DFT results

Compound & Symmetry & Case & Functional & Average volume per atom [Å^3/atom] & expt. \\
\hline
monoclinic Cd$_3$ZnS$_2$Se$_2$ & Pm, no. 6 & under uniaxial strain of -1.5% in the [010] direction & PBE & 26 & - \\
cubic Ag$_3$NbSe$_4$ (silver niobium selenide) & P$\bar{4}$3m, no. 215 & - & PBEsol & 28 & - \\
orthorhombic Y$_3$ScIn$_2$N$_6$ (yttrium scandium indium nitride) & Pmmm, no. 47 & ε$_{biax}$ = +3% in the (001) plane & PBEsol & 14 & - \\
tetragonal HfZr$_2$TiO$_8$ (hafnium zirconium titanium oxide) & I$\bar{4}$, no. 82 & ε$_{biax}$ = +1% in the (110) plane & PBE & 11 & - \\
rhombohedral GaP (gallium phosphide) & R$\bar{3}$m, no. 166 & ε$_{biax}$ = +0.5% in the (11$\bar{2}$0) plane & GFN1-xTB (tight binding) & 24 & unstrained GaP (F-43m): volume 20.24 Å³/atom (diffraction) \\
sphalerite-type CdTe & - & under uniaxial strain of +0.8% in the [001] direction & PW91 & 36 & unstrained CdTe (F-43m): volume 34.01 Å³/atom (diffraction) \\
FeNiSn2 & P6/mmm & at 6 GPa & PBEsol & 16 & - \\
hexagonal Mn$_3$Ge (manganese germanide) & P6$_3$/mmc, no. 194 & - & PBE & 12 & - \\